With r²SCAN+rVV10, we obtain for monoclinic Ac3Cu3As4 (C2/m) a magnetic moment per atom of 0.0 μB/atom.

With r²SCAN+rVV10, we obtain for orthorhombic KCa2InBr6 (Amm2) a magnetic moment per atom of 0.0 μB/atom.

With r²SCAN+rVV10, we obtain for monoclinic cadmium hypophosphite (C2/c) a magnetic moment per atom of 0.0 μB/atom.

Calculations on KYTe2 (R-3m) with r²SCAN+rVV10 yield an atomic volume of 35 Å3/atom.

In experiments on U2N2Se (P-3m1), the ordered moment is 2.2 μB (for U, 4.2 K). Calculations on trigonal U2N2Se (P-3m1) with GGA-PBE yield a maximum local magnetic moment of 1.49 μ_B, a magnetization of 0.53 T, a magnitude of the spin polarisation P at the Fermi energy of 94 % and an energy of the lowest non-ferromagnetic order relative to the ferromagnetic state of 1 meV per magnetic atom.

In experiments on RbScO2 (P63/mmc), the volume is 14.63 Å³/atom (diffraction). With r²SCAN, we obtain for rhombohedral RbScO2 (R-3m) an atomic volume of 15 Å3/atom.

With GGA-PBE, we obtain for orthorhombic Gd2Cu7 (Cmcm) a shear elastic modulus of 31.4 GPa and an elastic modulus of 85 GPa.

With r²SCAN+D4, we obtain for triclinic CP2O3NF3 (P1) a mass density of 2.10 g/cm3 and a decomposition energy ΔE_d (compound minus competing phases) of 206 meV/atom.

With r²SCAN, we obtain for tetragonal Ca3Mn2As2F4 (I4/mmm) an atomic volume of 16 Å3/atom.

With r²SCAN+U, we obtain for orthorhombic iron(II) titanate (Pnc2) a magnetic moment per atom of 0.0 μB/atom.

Calculations on hexagonal Th3RuPt2Al3 (P-62c) with r²SCAN yield a mass density of 11.18 g/cm3, a decomposition energy ΔE_d (compound minus competing phases) of -5 meV/atom, an atomization energy per atom of 6.14 eV/atom and a Fermi-level density of states of 0.54 per eV per atom.

Calculations on cubic MoSeI (F-43m) with r²SCAN yield a ΔH_f of -0.6 eV/atom.

Calculations on tetragonal AgErS2 (I41md) with GGA-PBEsol yield a Hubbard-I f-to-conduction-band excitation energy of 6.3 eV.

With r²SCAN, we obtain for KGd2Cl4F3 (Cmmm) a maximum local magnetic moment of 6.84 μ_B, a magnetization of 0.68 T and an energy of the lowest non-ferromagnetic order relative to the ferromagnetic state of 0.0 meV per magnetic atom.

Calculations on rhombohedral HfTi2Ni9 (R3m) with r²SCAN yield a calculated energy band gap of 0.0 eV.

Calculations on monoclinic Ni2TeSe3 (P21) with r²SCAN yield a bulk modulus B_0 of 65 GPa.

With r²SCAN+U, we obtain for monoclinic LaAcNiGaO6 (Cm) a mass density of 8.20 g/cm3 and a decomposition energy ΔE_d (compound minus competing phases) of 34 meV/atom.

With r²SCAN+rVV10, we obtain for cubic Sr2SeS (Fd-3m) a calculated minimum vertical gap between the valence and conduction bands of 2.66 eV.

With r²SCAN+rVV10, we obtain for cubic KTl3Cl4 (Pm-3m) a mass density of 5.18 g/cm3, a decomposition energy ΔE_d (compound minus competing phases) of 29 meV/atom and an atomization energy per atom of 3.11 eV/atom.

With r²SCAN, we obtain for rhombohedral MnTcF6 (R-3) a bulk modulus B_0 of 22 GPa.

Calculations on orthorhombic RbMn3O6 (Cmcm) with r²SCAN+rVV10 yield a mass density of 4.01 g/cm3, a decomposition energy ΔE_d (compound minus competing phases) of 11 meV/atom and an atomization energy per atom of 4.95 eV/atom.

With r²SCAN+U, we obtain for tetragonal RaCrO4 (I41/amd) a magnetic moment per atom of 0.0 μB/atom.

With r²SCAN, we obtain for Ni4As3P5 (R3) a magnetic moment per atom of 0.0 μB/atom.

Calculations on RbLiBeF4 (P31c) with DD-r²SCANH with spin-orbit coupling yield an offset of the lowest direct gap above the band gap computed with DD-r²SCANH of 0.00 eV.

Calculations on monoclinic Tb2SeS3 (Cc) with r²SCAN (remark: 4f moments left out) yield a magnetic moment per atom of 0.0 μB/atom.

With GGA-PBE, we obtain for monoclinic CrNb2Se4 (C2/m) a maximum local magnetic moment of 3.00 μ_B, a magnetization of 0.00 T, a magnitude of the spin polarisation P at the Fermi energy of 0.0 % and an energy of the lowest non-ferromagnetic order relative to the ferromagnetic state of -11 meV per magnetic atom.

Calculations on Ni6Si2B (P-62m) with GGA-PBE yield a bulk modulus B_0 of 213 GPa.

With r²SCAN+U, we obtain for monoclinic CuNiF5 (C2) a maximum local magnetic moment of 1.63 μ_B, a magnetization of 0.00 T and an energy of the lowest non-ferromagnetic order relative to the ferromagnetic state of -99.3 meV per magnetic atom.

With GGA-PBE, we obtain for tetragonal Cs4FeO4 (I-4) a magnetic moment per atom of 0.0 μB/atom.

Calculations on trigonal vanadium dioxyfluoride (P32) with r²SCAN+U yield an atomic volume of 13 Å3/atom.

With r²SCAN, we obtain for triclinic La2Al3SiH2 (P1) (element: H) an energy above hull (E_hull) of the H-free host framework of 5 meV/atom.

With r²SCAN+rVV10, we obtain for rhombohedral Lu3Zn2P3S2 (R3m) a shear elastic modulus of 49 GPa and an elastic modulus of 124 GPa.